Computed values

compound	symmetry	case	experiment	method	remark	calculated smallest direct gap [eV]
defect chalcopyrite mercury selenogallate	-	-	smallest direct gap 1.95 eV (thiogallate, 300 K, optical)	GGA-PBEsol	-	0.916
CaC2-type barium dioxide	-	-	-	AM05	-	2.177
HfZr3Se8	P-3m1	+0.8% biaxial strain in the (0001) plane	-	HSE06+D3(BJ)-ATM	doubtful: the step to a band edge, which was taken from another method's bands, may not hold here	0.870
silicon(IV) oxide	I4/mmm	+1% equibiaxial strain in (001)	unstrained SiO2 (P42/mnm): optical gap 8.75 eV (single crystal, 290 K, optical absorption threshold)	GGA-PBEsol	-	5.461